Within PBEsol+DMFT, W2IrRh [P4/mmm] is found to have a largest persistent d-electron local moment in the paramagnet of 0.033 μB, a largest instantaneous d-shell moment m_inst of 1.263 μB and a quasiparticle mass renormalization of 1.021. YCoH6 [R-3m] was studied in BLYP, where its calculated direct gap Eg,dir equals 1.819 eV. Within r2SCAN, Pt4Au [I4/m] is found to have an atomic volume of 15.7 A^3/atom. L10 MnPd [P4/mmm] was studied in HSE06, where its atomic volume equals 15.5 A^3/atom. In experiments on MnPd (P4/mmm), the volume is 14.84 Å³/atom (diffraction). Within r2SCAN, Al3PSb2 [Imm2] is found to have a calculated direct gap Eg,dir of 1.189 eV. Within LDA, Ga2BP3 [I-4m2] (in the Al2BP3 lattice) is found to have a calculated E_gap of 0.48 eV. Within PBEsol, β-TaNO (biaxial ε∥ = +0.8%, (010) plane) is found to have a frequency of the lowest Γ-point optical mode (negative values denote imaginary frequencies) of 128.8 cm⁻¹, an average ε∞ of 8.852 and a n_avg (long-wavelength limit, mean over directions) of 2.975. rock-salt SrSe [Fm-3m] was studied in PBEsol, where its B0 equals 45 GPa. As measured, SrSe (Fm-3m) has a bulk modulus of 43 GPa (rock-salt). Within r2SCAN, Cu2ZnSiS2Te2 [C2] (biaxial ε∥ = +1.5%, (001) plane) is found to have a frequency of the lowest Γ-point optical mode (negative values denote imaginary frequencies) of 68.95 cm⁻¹. LuScHfC2 [Imm2] was studied in PBEsol, where its calculated E_gap equals 0.00 eV. Within PBEsol, Ta4Nb3 [P6/mmm] (-1.2% biaxial strain in the (0001) plane) (remark: doubtful) is found to have a total energy per atom referenced to zero strain of 5.242 meV/atom. HgAs2S4 [C2/m] was studied in r2SCAN, where its electron effective mass equals 0.39 m0. Be4SO3 [Amm2] was studied in r2SCAN+D3(BJ), where its calculated direct gap Eg,dir equals 3.584 eV. Within SevenNet-0+D3(BJ) (machine-learned potential), ZnSb2Te [R3m] is found to have an atomic volume of 31.1 A^3/atom. Within SevenNet-0+D3(BJ) (machine-learned potential), As2OSeS [P1] is found to have a B0 of 18 GPa. Be2ScWS3O3 [P1] was studied in PET-OMAD-S (machine-learned potential) (remark: without LO-TO splitting), where its highest phonon wavenumber at q = 0 (without LO–TO splitting) equals 773 cm⁻¹. Hf4NiGa [I422] was studied in r2SCAN, where its basal-plane resistivity due to electron-phonon scattering at room temperature equals 190.1 micro-ohm cm, its phonon-limited resistivity along the c axis at room temperature equals 49.28 micro-ohm cm, its EPC constant λ equals 0.871 and its conduction-electron mean free path at room temperature equals 1.796 nm. RhCuAg4 [Pmmm] was studied in BLYP (remark: doubtful: it includes the strain energy of another functional's geometry), where its heat of formation equals 0.26 eV/atom. D03 Cu3Al (-1% [001] uniaxial strain) was studied in PBEsol, where its atomic volume equals 12.0 A^3/atom. Within LDA, ScNb2Mn3 [P4/mmm] (under an applied pressure of 8 GPa) (remark: doubtful: the result may owe much to the strain of another method's geometry) is found to have a magnetization M of 0.11 μB per atom. HfNb3AuIn [P1] was studied in PBEsol, where its Debye temperature derived from elastic moduli equals 274.1 K. Within DSH, B4PAsSb2 [R3m] is found to have a calculated E_gap of 1.08 eV. GeSi2 [P2/m] was studied in r2SCAN, where its frequency of the lowest Γ-point optical mode (negative values denote imaginary frequencies) equals 78.59 cm⁻¹, its average lattice thermal conductivity at room temperature equals 51.42 W/m·K and its lattice thermal conductivity (κxx + κyy + κzz)/3 at room temperature with one isotope per element equals 57.99 W/m·K. Within PBEsol, NaLiH4O2BrI [Pm] is found to have an atomic volume of 15.3 A^3/atom. LiHgBiF6 [P3] (-0.5% [0001] uniaxial strain) was studied in PET-OMat-S (machine-learned potential), where its atomic volume equals 12.9 A^3/atom. Within PBEsol, MgIn2GeO6 [R-3] is found to have a static relative permittivity of 17.9. Cd3Zn2S4Se [R3m] was studied in PBEsol (remark: doubtful), where its static relative permittivity equals 10.2. Within PBEsol, HfCr2SiC4 [P3m1] is found to have a GH of 41.40 GPa, a Hill-averaged Young's modulus of 116.2 GPa, a c11 of 313.2 GPa, a c12 of 179.8 GPa, a c13 of 131.7 GPa and a c33 of 292.6 GPa. Within PBEsol, WCo2 [Cmcm] is found to have a heat of formation of -0.02 eV/atom. Within LDA, VZnGa2 [P4/mmm] is found to have an electronic density of states near the Fermi level (within about 0.2 eV) of 0.875 states/eV per atom, an avg. Fermi velocity vF of 2.781 10⁵ m/s, a spin polarization near the Fermi level of 23.88 % and a largest atomic spin magnetic moment of 0.276 μB. CdZn2S2Se [I-4m2] (under an applied pressure of 3 GPa) was studied in r2SCAN, where its average lattice thermal conductivity at room temperature equals 10.84 W/m·K, its phonon thermal conductivity κph in the plane normal to c at room temperature equals 12.27 W/m·K and its lattice thermal conductivity (κxx + κyy + κzz)/3 at room temperature with one isotope per element equals 11.29 W/m·K. Within PBEsol, Hg6S2Te3Se [Cm] (remark: doubtful) is found to have a mean nearest-neighbor separation of 2.642 Å, a lattice parameter a of 22.93 Å and a unit cell dimension c of 7.621 Å.